Computed values

formula & space group & system & theory & remark & result & expt. \\
\hline
cubic BaFeO3 & - & - & r²SCAN & - & lattice constant a 3.939 Å; density 6.551 g/cm³; mean distance to the nearest neighbour 2.133 Å; shortest distance from Fe to its first shell of neighbours 1.970 Å; longest distance from Fe to its first shell of neighbours 1.970 Å & a = 3.97 Å (cubic perovskite, powder); BaFeO3 (perovskite type): density 6.303 g/cm³ (X-ray cell volume) \\
Sr2Rh3Sn & R-3m & - & r²SCAN & - & resistivity at 300 K 33.3 μΩ cm & - \\
In3GaP3As & Pm & at 4 GPa & PET-MAD-S 1.6 (machine-learned potential) & without LO-TO splitting & highest zone-center phonon frequency 368 cm⁻¹ & - \\
Si2S & Cmcm & at 2 GPa & vdW-DF-C09 & - & lowest optical phonon at the zone centre (negative if imaginary) 51.35 cm⁻¹ & - \\
rhombohedral Sb2Te3 & R-3m & - & HSE06+D3(BJ) & - & volume 30.4 Å³ per atom & volume 31.97 Å³/atom (302 K, diffraction) \\
MgCdS2 & R3m & - & LDA & - & volume 23.0 Å³ per atom & - \\
rhombohedral barium titanium oxide & - & at 5 GPa & r²SCAN & doubtful: two programs disagree under PBEsol & longest distance from Ti to its first shell of neighbours 2.060 Å & - \\
Cu3Zn5 & Cmmm & - & MACE-MPA-0 (machine-learned potential) & - & bulk modulus 95 GPa & - \\
W2SiGe3 & Amm2 & - & PET-MAD-S 1.6 (machine-learned potential) & - & lowest optical phonon at the zone centre (negative if imaginary) 137.8 cm⁻¹ & - \\
nickel trialuminide & C2/m & - & MEAM (force field) & doubtful: it relaxed to a cell whose proportions differ from the given one's by over 8%; without LO-TO splitting & highest zone-center phonon frequency 389 cm⁻¹ & - \\
MgPd2Cu & P4/mmm & - & r²SCAN & - & formation energy -0.48 eV per atom & - \\
Sn3SSe2Te3 & P3m1 & - & rev-vdW-DF2 & - & formation energy -0.18 eV per atom & - \\
aluminum arsenide & - & - & RS-DDH & - & computed smallest direct gap 2.797 eV & smallest direct gap 3.02 eV (300 K) \\
Au6LiAg & Cmmm & +0.75% uniaxial strain along [010] & PBEsol & - & volume 16.5 Å³ per atom & - \\
YSF & P-6m2 & - & r²SCAN & - & formation energy -3.32 eV per atom & - \\
Cs2RbNbSe3Te & Cm & - & HSE06 & - & mean electron effective mass 1.13 electron masses & - \\
Au2AgIn & P4/mmm & - & SCAN+rVV10 & - & density of states within about 0.2 eV of the Fermi level 0.255 states/eV per atom; mean Fermi velocity 12.52 10⁵ m/s & - \\
Mo3Al2GaSb3 & Fmm2 & - & PBEsol & - & longitudinal speed of sound in a polycrystal 6.118 km/s; transverse speed of sound in a polycrystal 3.787 km/s; elastic Debye temperature 484.8 K & - \\
Hf2Ta3NbN6 & P-6m2 & - & PET-OMAD-S (machine-learned potential) & without LO-TO splitting & highest zone-center phonon frequency 646 cm⁻¹ & - \\
In3AlN3Sb & Pmm2 & - & r²SCAN & - & lowest optical phonon at the zone centre (negative if imaginary) 73.67 cm⁻¹ & - \\
BiAuOSe & Cmme & - & PBEsol & - & volume 19.1 Å³ per atom & - \\
NaIn2SbTe2 & I-4m2 & - & PET-OMAD-S (machine-learned potential) & without LO-TO splitting & highest zone-center phonon frequency 185 cm⁻¹ & - \\
AlBP2 & P3m1 & +2% uniaxial strain along [11-20], other dimensions held & PBEsol & - & energy relative to the unstrained cell 3.764 meV/atom; uniaxial stress, positive in tension 3.776 GPa & - \\
W5Au & Cmmm & - & PBEsol & - & volume 15.9 Å³ per atom & - \\
cubic sodium antimonide & Fm-3m & +2.25% biaxial strain in the (001) plane, other dimensions held & N12-SX & - & computed band gap 0.71 eV & Na3Sb (hexagonal, Na3As type, P63/mmc): band gap 1.1 eV (n-type) \\
Ti4PtPd & P4/mmm & - & PBEsol & - & density of states within about 0.2 eV of the Fermi level 0.600 states/eV per atom; shear modulus (Hill average) 75.60 GPa; Young's modulus (Hill average) 196.8 GPa; elastic constant C11 253.2 GPa; elastic constant C12 125.6 GPa; elastic constant C13 130.7 GPa & - \\
Cu2CdGeSe2S2 & P1 & - & vdW-DF-C09 & - & volume 21.4 Å³ per atom & - \\
SrAuF5 & P-1 & on the lattice of CaAuF5 & PBEsol & without LO-TO splitting & highest zone-center phonon frequency 598 cm⁻¹ & - \\
TiNbAu & P-3m1 & - & r²SCAN & - & formation energy -0.27 eV per atom & - \\
Pt3Au2 & R-3m & - & EAM (force field) & - & lowest optical phonon at the zone centre (negative if imaginary) 38.53 cm⁻¹ & - \\
Sr4SnP & P4/mmm & - & MS1 & - & formation energy -0.74 eV per atom & - \\
NaLiCdI4 & P2/m & - & LDA & doubtful: it includes the strain energy of another functional's geometry & energy of mixing from Na2CdI4 and Li2CdI4 in the Cmmm structure -1.333 meV/atom & - \\